DFT results

cubic PbHfO3 (Pm-3m)
functional: PBE0@PBE
calculated energy gap: 4.22 eV
experiment: PbHfO3 (perovskite, Pbam): band gap 3.4 eV (optical measurement)

In₃La (Pm-3m, cubic)
functional: rev-vdW-DF2
G_Hill: 28.60 GPa
VRH-averaged elastic modulus E: 72.57 GPa
elastic stiffness constant C11: 86.68 GPa
elastic stiffness constant C12: 35.07 GPa
elastic stiffness constant C44: 30.63 GPa
VRH Poisson's ratio: 0.269

SnFeCu₂S₄ (Fmm2, orthorhombic), +3% biaxial strain parallel to (001)
functional: PBEsol
largest on-site spin moment: 3.049 μB

L12 Fe3Pd (Pm-3m)
functional: PBEsol
volume: 12.4 Å^3/atom
experiment: volume 13.91 Å³/atom (diffraction)

AlScO₃ (Cm, monoclinic), -3.6% [001] uniaxial strain
functional: PBEsol
me*: 0.70 m_e

CdZn3S4 (R3m)
functional: PBE
volumetric mass density: 4.196 g/cm³
mean nearest-neighbor separation: 2.377 Å
unit-cell parameter a: 3.927 Å
lattice parameter c: 38.83 Å
⟨dNN⟩ (S site, 4-fold coordination): 2.415 Å

CsCaH3 (Pm-3m), -1% biaxial strain in the (111) plane
functional: HSE06@PBE
calculated energy gap: 4.18 eV

Ni₂Zr₂GeSi (Pmn2₁, orthorhombic)
functional: PBE
remark: doubtful: it includes the strain energy of another functional's geometry
ΔHf: -0.83 eV/atom

alpha-Ga₂O₃
functional: PBEsol+D3(BJ)
remark: doubtful: it includes the strain energy of another functional's geometry
energy difference ΔE with respect to the C2/m phase: -6.65 meV per atom

body-centered tetragonal C
functional: PET-OMAD-S (machine-learned potential)
K0: 395 GPa
experiment: C (diamond, Fd-3m): bulk modulus 442 GPa (ultrasonic measurement)

Mo₄SSe₇ (Pm, monoclinic), -0.75% biaxial strain parallel to (001)
functional: r²SCAN
calculated energy gap: 0.96 eV

TlGaSe2, sheet
functional: PBEsol
remark: without LO-TO splitting
highest Γ-point phonon frequency: 260 cm-1

MoW₂TaN₄ (P-3m1, trigonal), -2.4% biaxial strain parallel to (0001)
functional: PBEsol
volume: 9.7 Å^3/atom

SnTa (P-6m2, hexagonal)
functional: PBE
volumetric mass density: 8.576 g/cm³
mean nearest-neighbor separation: 2.800 Å
unit-cell parameter a: 4.849 Å
lattice parameter c: 2.849 Å
⟨dNN⟩ (Ta site, 4-fold coordination): 2.812 Å

HfNbCN (P3m1)
functional: PET-OMat-S (machine-learned potential)
G_Hill: 113.5 GPa
VRH-averaged elastic modulus E: 295.0 GPa
elastic stiffness constant C11: 428.4 GPa
elastic stiffness constant C12: 153.6 GPa
elastic stiffness constant C13: 112.1 GPa
elastic stiffness constant C33: 613.0 GPa

GaAl3S4 (I-42m), at 7.5 GPa
functional: AM05
density of states N(E) averaged over approximately EF ± 0.2 eV: 0.095 states/eV per atom

SnSiGe2 (P-4m2)
functional: GFN1-xTB (tight binding)
volume: 25.2 Å^3/atom

Mn3Fe4Co (C2/m)
functional: PBE
density of states N(E) averaged over approximately EF ± 0.2 eV: 0.973 states/eV per atom
spin polarization P close to the Fermi level: 49.54 %
largest on-site spin moment: 2.362 μB

Ti₂LaKO₆ (P4/mmm, tetragonal), +1% biaxial strain parallel to (001)
functional: LDA
volume: 11.6 Å^3/atom

YTe (Fm-3m, cubic), lattice parameters set to LaTe values
functional: LAK
density of states N(E) averaged over approximately EF ± 0.2 eV: 0.762 states/eV per atom
Fermi-surface average of vF: 6.352 10⁵ m/s

B2 CoTi (Pm-3m, cubic), -2.25% [111] uniaxial strain
functional: PBE
remark: doubtful
unit-cell parameter a: 2.965 Å
volumetric mass density: 6.811 g/cm³
mean nearest-neighbor separation: 2.515 Å
shortest Ti–neighbor distance in the first coordination shell: 2.515 Å
d_max from Ti to its first coordination shell: 2.585 Å
⟨ε⊥⟩: 0.801 %
experiment: unstrained CoTi (cP2, Pm-3m): a = 3 Å

MnCdTe₂ (P3m1, trigonal), at 1.5 gigapascals
functional: HSE06
largest on-site spin moment: 4.470 μB

PbMg3S4 (R3m), at 1 GPa
functional: r²SCAN
remark: doubtful
hole conductivity effective mass (directional harmonic mean): 2.270 m_e

V₂NbTaO₁₀ (Pm, monoclinic), +0.5% biaxial strain parallel to (100)
functional: PBE
remark: doubtful
hole conductivity effective mass (directional harmonic mean): 3.880 m_e

RbCs₂I₃ (I4/mmm, tetragonal), +1.5% [001] uniaxial strain
functional: PBE
calculated energy gap: 3.73 eV

SnCdO₃ (R32, rhombohedral)
functional: MACE-MPA-0 (machine-learned potential)
elastic stiffness constant C44: 45.94 GPa
VRH Poisson's ratio: 0.346
vL (polycrystal): 5.389 km/s
vt (polycrystal): 2.612 km/s
elastic Debye temperature θD: 368.2 K
experiment: SnCdO3 (perovskite structure, Pnma): longitudinal speed of sound 6.33 km/s (polycrystal), transverse speed of sound 3.38 km/s (polycrystal)

TiHf₃O₈ (I-42m, tetragonal)
functional: PBEsol
volume: 10.7 Å^3/atom

MnP-type SnPd, -2% biaxial strain parallel to (100)
functional: PBEsol
density of states N(E) averaged over approximately EF ± 0.2 eV: 0.243 states/eV per atom
half-trace of the in-plane stress tensor (compression negative): -2.533 GPa

Nb₂SrBaO₆ (P4/mmm, tetragonal), at 20 gigapascals
functional: r²SCAN
volume: 12.3 Å^3/atom

CdNb (Pmma, orthorhombic)
functional: r²SCAN
unit-cell parameter a: 4.854 Å
length of lattice vector b: 2.885 Å
lattice parameter c: 5.445 Å
volumetric mass density: 8.943 g/cm³
mean nearest-neighbor separation: 2.813 Å
shortest Cd–neighbor distance in the first coordination shell: 2.859 Å

Pb₇S₄Se₃ (R-3m, rhombohedral), R-3m-ordered, unlike-pair fraction 14%
functional: PBE
ΔHf: -0.56 eV/atom

MnSr₃Ge₅O₁₄ (P321, trigonal)
functional: PBE+U
volume: 14.0 Å^3/atom